{"compound": "AuIrS4", "space_group": "P2/m", "method": "DFT (PBEsol)", "m_h* (harmonic average over directions) [m0]": 0.511, "G_H [GPa]": 47.41, "Young's modulus (Voigt–Reuss–Hill average) [GPa]": 114.1, "Poisson's ratio (Hill)": 0.203, "longitudinal acoustic velocity (polycrystalline average) [km/s]": 4.026}
{"compound": "arsenic pentachloride (AsCl5)", "space_group": "P6_3/mmc", "system": "in the unit cell of SbCl5", "method": "rev-vdW-DF2", "effective mass of electrons [m0]": 0.57}
{"compound": "sulfur (S)", "space_group": "Pnnm", "system": "(010) plane strained biaxially by +1.6%", "method": "HSE12", "calculated band gap [eV]": 3.57, "observed": "unstrained S (native sulfur, Fddd): band gap 2.6 eV (approximate)"}
{"compound": "Al2STe2", "space_group": "Imm2", "method": "DFT (r2SCAN)", "calculated smallest direct gap [eV]": 2.934}
{"compound": "Al4Co5Si", "space_group": "P4/mmm", "method": "DFT (PBEsol)", "formation energy from the elements [eV per atom]": -0.64}
{"compound": "ZrNa2SeO6", "space_group": "R-3", "method": "MACE-MPA-0 (machine-learned potential)", "mean atomic volume [Å^3/atom]": 11.6}
{"compound": "La2YCu3O6", "space_group": "C2/m", "system": "-1.5% biaxial strain in the (001) plane", "method": "DFT (r2SCAN)", "calculated smallest direct gap [eV]": 2.883}
{"compound": "AlRuZr4C2", "space_group": "P-6m2", "system": "at 12 GPa", "method": "WC", "density of states within about 0.2 eV of the Fermi energy [states/eV per atom]": 0.595}
{"compound": "Co8Ni", "space_group": "I4/mmm", "method": "MACE-MPA-0 (machine-learned potential)", "remark": "without LO-TO splitting", "highest phonon wavenumber at q = 0 (without LO–TO splitting) [1/cm]": 233}
{"compound": "Cu2Ni7", "space_group": "P-31m", "method": "LDA (VWN)", "net magnetization [μB/atom]": 0.38}
{"compound": "lead dioxide (PbO2)", "space_group": "I4_1/amd", "method": "SevenNet-l3i5 (machine-learned potential)", "formation energy from the elements [eV per atom]": -0.77, "observed": "PbO2 (β, P42/mnm): formation enthalpy -66.12 kcal/mol (298 K)"}
{"compound": "ZnMg7", "space_group": "P-6m2", "system": "uniaxial strain ε = -1% along [1-100]", "method": "hybrid DFT (HSE06)", "calculated band gap [eV]": 0.00}
{"compound": "In2LiAgTe4", "space_group": "Aem2", "method": "DFT (LDA)", "remark": "doubtful: it includes the strain energy of another functional's geometry", "formation energy from the elements [eV per atom]": -0.33}
{"compound": "MoZr2Cd", "space_group": "P4/mmm", "method": "WC", "remark": "doubtful: it includes the strain energy of another functional's geometry", "formation energy from the elements [eV per atom]": -0.14}
{"compound": "lead selenide (PbSe)", "space_group": "I4/mmm", "method": "r2SCAN+rVV10", "G_H [GPa]": 30.14, "Young's modulus (Voigt–Reuss–Hill average) [GPa]": 76.27, "Poisson's ratio (Hill)": 0.265, "observed": "PbSe (Fm-3m): shear modulus 26.2 GPa (isotropic average of measured elastic constants), Young's modulus 64.8 GPa, Poisson's ratio 0.27 (polycrystal)"}
{"compound": "VBiF6", "space_group": "R-3", "method": "TASK", "net magnetization [μB/atom]": 0.25}
{"compound": "InAl3BP5", "space_group": "R3m", "method": "B3LYP", "calculated band gap [eV]": 1.52}
{"compound": "Fr2NiF6", "space_group": "Fm-3m", "system": "+1.5% biaxial strain in the (001) plane", "method": "BEEF-vdW", "calculated band gap [eV]": 1.88}
{"compound": "Ni7PtCoFe3", "space_group": "Pmm2", "method": "EAM (force field)", "G_H [GPa]": 63.49, "Young's modulus (Voigt–Reuss–Hill average) [GPa]": 169.2, "Poisson's ratio (Hill)": 0.332, "longitudinal acoustic velocity (polycrystalline average) [km/s]": 4.971, "speed of sound (shear waves, polycrystal) [km/s]": 2.492, "Debye temperature from elastic wave velocities [K]": 371.2}
{"compound": "BiIn2Ag6Sb", "space_group": "P-6m2", "method": "DFT (r2SCAN)", "density [g/cm^3]": 8.737, "avg. NN distance r_NN [Å]": 2.789, "lattice constant a [Å]": 4.750, "c-axis length [Å]": 11.75, "⟨d_NN⟩ (Ag site, 11-fold coordination) [Å]": 3.061}
{"compound": "YTaO4", "space_group": "Cmc21", "method": "DFT (PBEsol)", "static k value": 28.7}
{"compound": "TaCr2MgO6", "space_group": "R3", "method": "DFT (r2SCAN)", "remark": "doubtful: the run may have ended in a false, metastable or unconverged electronic or spin state", "net magnetization [μB/atom]": 0.50}
{"compound": "PF3", "space_group": "Ama2", "system": "at 2 GPa", "method": "MACE-MPA-0+D3(BJ) (machine-learned potential)", "remark": "doubtful: it relaxed to a cell whose proportions differ from the given one's by over 8%", "mean atomic volume [Å^3/atom]": 16.0}
{"compound": "Ga6CoLa", "space_group": "P4/mmm", "method": "DFT (PBEsol)", "density of states within about 0.2 eV of the Fermi energy [states/eV per atom]": 0.403, "G_H [GPa]": 48.04, "Young's modulus (Voigt–Reuss–Hill average) [GPa]": 123.1, "elastic modulus C11 [GPa]": 163.4, "elastic modulus C12 [GPa]": 51.45, "elastic modulus C13 [GPa]": 64.84}
{"compound": "AuCu3-type YSn3", "space_group": "Pm-3m", "method": "MACE-MPA-0 (machine-learned potential)", "remark": "without LO-TO splitting", "highest phonon wavenumber at q = 0 (without LO–TO splitting) [1/cm]": 132}
{"compound": "CuPbF6", "space_group": "R-3", "method": "hybrid DFT (HSE06)", "largest atomic spin magnetic moment [Bohr magnetons]": 0.874}
{"compound": "Cu2Y2Li", "space_group": "P4/mbm", "system": "at 2 GPa", "method": "AM05", "calculated band gap [eV]": 0.00}
{"compound": "Al7Ni2Nb2Ta", "space_group": "Cm", "system": "uniaxial strain ε = +3% along [010]", "method": "HSEsol", "density of states within about 0.4 eV of the Fermi energy [states/eV per atom]": 0.388}
{"compound": "red lead (Pb3O4)", "space_group": "Pbam", "system": "(001) plane strained biaxially by +1%", "method": "hybrid DFT (HSE06)", "calculated band gap [eV]": 2.08, "observed": "unstrained Pb3O4 (red lead, P42/mbc): band gap 2.14 eV"}
{"compound": "Zn3Hg2MgCaS7", "space_group": "Cm", "system": "at 2 GPa", "method": "DFT (PBEsol)", "calculated band gap [eV]": 1.37}
{"compound": "Hf7Si", "space_group": "I4/mmm", "method": "mTASK", "density of states within about 0.2 eV of the Fermi energy [states/eV per atom]": 0.858}
{"compound": "Al5YB2N8", "space_group": "P3m1", "method": "DFT (PBEsol)", "mean atomic volume [Å^3/atom]": 10.1}